Benchmark for CsAg2BiS3 (P21/c)

### Volume
| source | value | notes |
|---|---|---|
| expt. | 26.34 Å³/atom | diffraction |
| r2SCAN+rVV10 | 26.18 Å³/atom | calculated |
| r2SCAN | 27.08 Å³/atom | calculated |